PET-MAD-S 1.6 (machine-learned potential) predicts that the magnesium cadmium telluride MgCd3Te4 (No. 8) has a volume of 35 Å³/atom.
When WAlO4 (C2/m) is measured, the volume is 9.78 Å³/atom (diffraction). r2SCAN meta-GGA predicts that WAlO4 (Cmmm) has a volume of 10 Å³/atom.
GGA-PBEsol predicts that the Sr-Pd-Zn-Al compound Sr2Pd3ZnAl4 (No. 115) has a volume of 20 Å³/atom.
r2SCAN+rVV10 predicts that HfTi4C5 (I4/mmm) has a volume of 11 Å³/atom.
PET-MAD-S 1.6 (machine-learned potential) gives CaYAsS (No. 160) a volume of 24 Å³/atom.
HSE06 hybrid DFT gives the magnesium cadmium zinc sulfide MgCd2ZnS4 (No. 160) a volume of 23 Å³/atom.
PET-MAD-S 1.6 (machine-learned potential) gives Ga3Al2As5 (I-4m2) a volume of 23 Å³/atom.
PET-OMAD-S (machine-learned potential) gives CsRbPb2Br6 (P4/mmm) a volume of 40 Å³/atom.
PET-MAD-S 1.6 (machine-learned potential) predicts that zinc-blende GaSb has a volume of 29 Å³/atom.
MACE-MPA-0 (machine-learned potential) predicts that MgY2CrB (P4/mmm) has a volume of 21 Å³/atom.
MACE-MPA-0 (machine-learned potential) predicts that Ge2Si (No. 36) has a volume of 22 Å³/atom.
GGA-PBEsol gives Cu5AuAg2In6Sn2 (No. 42) a volume of 18 Å³/atom.
GGA-PBEsol gives the Mg-Zr compound MgZr2 (No. 12) (remark: doubtful: it relaxed to a cell whose proportions differ from the given one's by over 8%) a volume of 23 Å³/atom.
HSE06 hybrid DFT gives the Ti-Al-Pb compound Ti6AlPb (No. 164) a volume of 17 Å³/atom.
r2SCAN+rVV10 predicts that CaTlSBr (No. 160) has a volume of 29 Å³/atom.
Experimentally, Y2Ge2O7 (P43212) has a volume of 13.02 Å³/atom (diffraction). r2SCAN meta-GGA gives Y2Ge2O7 (No. 96) a volume of 13 Å³/atom.